Simulation summary

* monoclinic Fe8Ga2Ge (iron gallium germanide) (space group C2/m), (20-1) facet: r2SCAN work function 4.56 eV
* monoclinic NdCuTe2 (neodymium copper telluride) (space group P21/c): r2SCAN average volume per atom 27.4 Å³ per atom
* defect chalcopyrite HgIn2Te4(102) slab: r2SCAN+rVV10 E_surf 0.46 J m-2
* rhombohedral Ti4Ni3 intermetallic (space group R-3): r2SCAN shear modulus G 36 GPa, elastic modulus (E) 100 GPa
* L12 VPt3: r2SCAN total magnetic moment per atom 0.34 μ_B/atom; vs measured: saturation moment per atom 0.025 μB (4.2 K, high-field magnetization to 150 kOe)
* orthorhombic TaOsTe4 (tantalum osmium telluride) (space group Pmn21): r2SCAN+rVV10, with independent particles film extinction coefficient at 248 nm 2.41, film refractive index at 248 nm 2.45
* cubic Cs2NaBiCl6 (cesium sodium bismuth chloride) (space group Fm-3m), (100) facet: r2SCAN+rVV10 E_surf 0.31 J m-2
* orthorhombic SrAg intermetallic (space group Pnma): phonons alone in r2SCAN, at 300 K r2SCAN electron mean free path at 300 K, including any spin-orbit correction 12.1 nm, phonon-limited electrical resistivity at 300 K 19.16 μΩ-cm
* monoclinic Ag2Ga2Te3Se(001) slab (space group C2): r2SCAN+rVV10 E_surf 0.45 J m-2
* 1T-PtSe2 (space group P-3m1): optB86b-vdW ΔHf -0.38 eV per atom
* monoclinic Cu2HgSiSeS3 (space group Cm), temperature: 300, mass of: Hg, mass: 24.3: Boltzmann equation in r2SCAN, with Hg's mass set to 24.3 relative coherence contribution to the lattice thermal conductivity at 300 K (BTE, r2SCAN, one element's mass changed) 7.11 %, four-phonon contribution to the total scattering rate of heat-carrying phonons at 300 K with one element's mass modified (BTE, r2SCAN) 19.3 %, phonon MFP at 50% κL accumulation at 300 K from the r2SCAN BTE with the atomic mass of one element modified 59.4 nm, κL along a at 300 K (BTE, r2SCAN, one element's mass modified) 2.67 W/m-K, b-axis lattice thermal conductivity at 300 K (BTE, r2SCAN) with the atomic mass of one element changed 2.76 W/m-K, c-axis lattice thermal conductivity at 300 K from the Boltzmann transport equation in r2SCAN with the atomic mass of one element altered 2.01 W/m-K
* monoclinic YSb3Se6 (space group P21/m): MPB, on r2SCAN+rVV10 with the gap of HSE06 (remark: the shortest wavelength that was tried) shortest wavelength with anomalous dispersion in a waveguide 1349 nm
* MgHgO2 (space group R-3m), temperature: 300, mass of: Hg, mass: 24.3: Boltzmann equation in r2SCAN, with Hg's mass set to 24.3 directionally averaged κL at 300 K from the r2SCAN phonon BTE with one element's mass altered 30.39 W/m-K, r2SCAN Boltzmann-transport lattice thermal conductivity κl along the best-conducting direction at 300 K after mass substitution on one element 42.28 W/m-K, lattice thermal conductivity along the least conductive direction at 300 K (BTE, r2SCAN, one element's atomic mass modified) 24.44 W/m-K, r2SCAN-BTE phonon thermal conductivity anisotropy factor (highest/lowest direction) at 300 K after changing the atomic mass of one element 1.73, isotopically pure average lattice thermal conductivity at 300 K (r2SCAN, BTE, one element's mass changed) 31.14 W/m-K, r²SCAN BTE mode-averaged phonon linewidth normalized by frequency at 300 K with mass substitution on one element 1.16 %
* cubic Nb3Bi intermetallic (space group Pm-3n), (100) facet: r2SCAN work function 3.76 eV
* orthorhombic BaAu2GeSe4 (space group I222): HSE06 smallest vertical energy difference, up to 5 eV, between the electron band and the next band near the conduction band edge in HSE06 1.47 eV
* orthorhombic LuMn2O5 (lutetium manganese oxide) (space group Pbam), (211) facet: r2SCAN E_surf 1.37 J m-2
* Li3Ag6In (space group P21/m): r2SCAN average volume per atom 17.1 Å³ per atom
* tetragonal GeS2 (space group P42/nmc): r2SCAN+D4 crystal density 3.39 g/cm3, formation energy with respect to competing phases 29 meV/atom; vs measured: GeS2 (orthorhombic, Fdd2): density 2.94 g/cm³ (single crystal)
* CsCuO (space group Cmcm), (110) surface: r2SCAN ionization potential (IP) 1.59 eV
* orthorhombic Hf2Sb3Te(210) slab (space group Pnnm): r2SCAN+rVV10 work function 4.29 eV
* hexagonal VCrB4 (vanadium chromium boride) (space group P6/mmm): r2SCAN ratio of the second-largest to the largest principal plasma energy 1, planar-surface αs 40 %, visible light transmittance of a film 10 nm thick 25 %, plasmonic quality factor −ε1/ε2 at 633 nm 0.21, optical reflectance for 633 nm light 59 %, reflectance difference between polarizations at 633 nm 9 points
* orthorhombic MgAlCrS4 (magnesium aluminum chromium sulfide) (space group Imma): HSE06 theoretical minimum direct energy gap 3.01 eV
* MgGeAs2 (space group I-42d): r2SCAN, of the electrons alone, at long wavelengths birefringence 0.138, refr. index 3.151
* langasite-type Sr3Ga3NbSi2O14: Boltzmann equation in r2SCAN wave-like tunneling fraction of the lattice thermal conductivity at 300 K from the Boltzmann transport equation with r2SCAN 26.85 %, ratio of largest to smallest principal lattice thermal conductivity at 300 K from the phonon Boltzmann equation at the r²SCAN level 1.58, minimum over directions of the r2SCAN lattice thermal conductivity (LTC) at 300 K 1.59 W/m-K, mean phonon Γ/ω at 300 K (r2SCAN BTE) 2.93 %, orientation-averaged phonon thermal conductivity at 300 K from r²SCAN Boltzmann transport calculations 1.89 W/m-K
* Cu3Au-type Ni3In: G0W0 from PBEsol electron lifetime at 2 eV (G0W0 on PBEsol) 5.5 fs, inelastic mean free path λ for electrons at 2 eV from one-shot GW with a PBEsol starting point 6.1 nm, inelastic mean free path λ for electrons at 5 eV from one-shot GW with a PBEsol starting point 2.0 nm, inelastic lifetime τ of 2 eV holes from PBEsol-based G0W0 1.3 fs, inelastic mean free path λh for holes at 2 eV from one-shot GW with a PBEsol starting point 0.2 nm, majority-to-minority electron IMFP ratio λ↑/λ↓ at 2 eV from G₀W₀ with a PBEsol starting point 1.7
* monoclinic Cu2Ga2SeS3 (space group C2): strained cells' levels (r2SCAN, without spin-orbit coupling) hole deformation potential Ξh 1.7 eV
* Ti2NbBi (space group P42/mmc): r2SCAN majority-minus-minority spin polarisation of the current -25 %, lowest plasma frequency ωp along any direction 2.75 eV, largest plasma energy ħω_p along any direction 3.00 eV, resistivity–MFP product 18.1 10⁻¹⁶ Ω m², ρλ along the best axis 17.5 10⁻¹⁶ Ω m², ρλ along the worst axis 19.5 10⁻¹⁶ Ω m²
* rhombohedral Mg3Ga2Se6 (magnesium gallium selenide) (space group R3): HSE06 average volume per atom 26.7 Å³ per atom
* perovskite GdCrO3(121) slab: r2SCAN ionization potential (IP) 5.06 eV
* orthorhombic Ba5Al6O14 (barium aluminum oxide) (space group Cmc21), (101) facet: r2SCAN E_surf 0.93 J m-2
* rhombohedral KInCr2O8 (potassium indium chromium oxide) (space group R-3): r2SCAN shear modulus G 22 GPa, elastic modulus (E) 51 GPa
* B8 BeSe(11-20) slab: r2SCAN E_surf 0.12 J m-2